Simulation summary

Compound & Symmetry & Case & Functional & Remark & Result \\
\hline
cubic CaSn$_3$ (1 0 0) surface & Pm-3m & - & GGA-PBE & - & surface energy 0.5 J/m² \\
kyanite (Al$_2$SiO$_5$) & - & - & r²SCAN & - & electronic permittivity by r2SCAN 2.92 \\
MgO: MgO with 1 C and 2 H added, and 1 Mg removed, in charge state +2, structure 3c30a8 & - & - & PBEsol & - & energy from the start -5.62 eV \\
tetragonal Li$_2$BaO$_2$ (1 1 2) surface & I4/mcm & - & r²SCAN & - & surface energy 0.7 J/m² \\
monoclinic Si$_8$P$_5$S$_2$ & C2/m & - & r²SCAN & - & theoretical least direct gap 0.96 eV \\
monoclinic ScIn(AsO$_4$)$_2$ & P2$_1$/c & ion: Mn4+ & a hybrid's calculation of manganese's light (HSE06 ΔSCF on r²SCAN+U's structure, scaled to measurement) & - & energy of Mn⁴⁺'s ²E line 1.80 eV \\
monoclinic YMoC & C2/m & - & r²SCAN & - & formation energy -0.2 eV per atom \\
monoclinic Na$_2$SnTeO$_6$ (0 0 1) surface & P2$_1$/c & - & r²SCAN+rVV10 & - & semilocal electron affinity 4.07 eV; semilocal ionisation energy 6.23 eV \\
tetragonal La$_2$MgGe$_2$ & P4/mbm & - & r²SCAN & - & density 5.68 g/cm³; energy above competing phases -24 meV/atom; cohesive energy 4.32 eV/atom; states at Fermi level 0.34 per eV per atom \\
Ni$_3$Pd/Ni(111) system at a strain of +2% and a temperature of 220 °C & - & - & RPBE energies in a Boltzmann average over cells with 0 to 3 CO & - & CO coverage 0.25 ML \\
KIr2B2H & P4/mmm & - & r²SCAN & - & volume 15 Å³ per atom \\
tetragonal Ni$_5$CuGe$_2$ & P4/mmm & - & r²SCAN & - & formation energy -0.2 eV per atom \\
NiRuGe2 & P21 & (100) surface & r²SCAN & on (100), nearest to Ni & energy of CH4's fragments side by side in r2SCAN 0.84 eV \\
tetragonal BaCa$_3$Au$_4$ (0 0 1) surface & P4/mmm & - & GGA-PBE & - & work function 2.2 eV \\
orthorhombic Po$_2$O$_3$(SO$_4$) & Pmn2$_1$ & bismuth atom occupying a polonium lattice site & the study of a defect (r²SCAN+rVV10, against HSE06's band edges, with one trapped carrier's self-interaction removed) & - & defect's formation energy in mid-gap, under the growth that favours it 0.40 eV \\
InAs–GaAs alloy (47% GaAs) doped with Zn to 10^20.11 cm⁻³, grown at 900 °C, anion share 0.65 and a hydrogen partial pressure of 10^−1 bar, with a post-growth anneal at 400 °C & - & - & HSE (33% exact exchange) defect energies in mass action & - & log10 of the holes per cm³ 19.99; supersaturation -0.00548 eV \\